First-principles data

With RPBE, we obtain for the (111) surface of NiCu3 (space group Pm-3m) an adsorption energy of H by RPBE of -0.32 eV, an adsorption energy of OH by RPBE of 0.35 eV and an adsorption energy of H less that of OH by RPBE of -0.67 eV.

With r2SCAN+rVV10, we obtain for Ca1 Cu1 Sb1 (space group P6_3/mmc, hexagonal) a volume of 23.0 Å³ per atom. Experiment gives it a volume of 23.29 Å³/atom (diffraction).

With r2SCAN, we obtain for pyrochlore Tl2Pt2O7 a volume of 12.0 Å³ per atom.

With r2SCAN, we obtain for Mo11 Ni1 Si24 (space group P1, triclinic) a formation energy of -0.37 eV per atom.

Calculations on Mo15 O48 Sb1 Y16(211) surface (space group P-1, triclinic) with r2SCAN+U yield a surface energy of 1.57 J/m².

Calculations on Si1 Ti2 (space group P-62m, hexagonal) with r2SCAN yield a volume of 15.7 Å³ per atom.

With a hydrogen-like model (on r2SCAN's band mass), we obtain for interstitial Cd in CuHg2AlSe4 (space group I-4) (remark: a hydrogen-like estimate) a defect's donor level, below the conduction-band bottom of 0.00 eV and a defect's deepest level, from the nearer band edge of 0.01 eV.

With r2SCAN, we obtain for Hf2 N3 Y2 (space group C2/m, monoclinic) a formation energy of -1.68 eV per atom.

With r2SCAN+D4, we obtain for 1T-TaTe2 (space group P-3m1, trigonal) a volume of 27.8 Å³ per atom. In the lab, TaTe2 (C2/m) shows a volume of 26.32 Å³/atom (diffraction).

With r2SCAN+DMFT at 600 K with a fixed double counting, we obtain for Co3 Ni2 Y1 (space group P6/mmm, hexagonal) (double counting: fixed, kelvin: 600) a magnetic ions' share of the states at the poorer edge of the gap by DMFT, taken as 0 if there is no gap or a wide band sets it of 0.00 %.

Calculations on the (331) surface of Heusler Pd2ZrAl (space group Fm-3m) with r2SCAN yield a work function of 4.18 eV.

With r2SCAN, we obtain for Er2 O11 Te4 (space group C2/c, monoclinic) a static dielectric constant of 22.5.

Calculations on Li on Cd's site in HgCd4S5 (space group R3m) with the study of a defect (r2SCAN, against HSE06's band edges) yield a defect's formation energy in mid-gap, under the growth that favours it of 0.43 eV.

With r2SCAN+rVV10, we obtain for UO2(C3H12N2)(SO4)2·H2O (space group P2/c) a volume of 9.3 Å³ per atom. Experimentally, it has a volume of 9.48 Å³/atom (150 K, diffraction).

Calculations on Mg2HgSe3 (space group Cmc21) with HSE06 yield a calculated band gap of 2.31 eV.

With r2SCAN, we obtain for Ga2 Mg1 Th2(301) surface (space group P4/mbm, tetragonal) a work function of 3.58 eV.

With r2SCAN, we obtain for TaFe2B2 (space group Pmc21) a net magnetic moment of 0.00 μB per atom.

Calculations on Bi2 Ge2 S5 (space group P-3m1, trigonal) with vdW-DF-cx yield a formation energy of -0.34 eV per atom.

Calculations on Mo1 V1 Zr1 (space group Imma, orthorhombic) with r2SCAN yield a formation energy of -0.10 eV per atom.

Calculations on cubic ZrV2O7(100) surface (space group Pa-3, cubic) with r2SCAN+U yield an adsorption energy of H on an anion of -0.34 eV.

Calculations on ScPdGa (space group Pnma) with PBEsol yield a calculated band gap of 0.00 eV.

Calculations on ErRhP (space group I41md) with r2SCAN yield a formation energy of -1.40 eV per atom.

Calculations on Ga3AlN4 (space group Pm) with HSE06 yield a calculated least direct gap of 3.73 eV, a density of 5.45 g/cm³ and an energy above competing phases of 4 meV/atom. In experiments on Ga3AlN4 (alloy, P63mc), the band gap is 3.95 eV (film, 106 nm, 300 K, spectroscopic ellipsometry).

Calculations on a Li dopant on a Mg site in B8 MgTe with the study of a defect (r2SCAN+rVV10, against HSE06's band edges) yield a defect's formation energy in mid-gap, under the growth that favours it of 0.02 eV.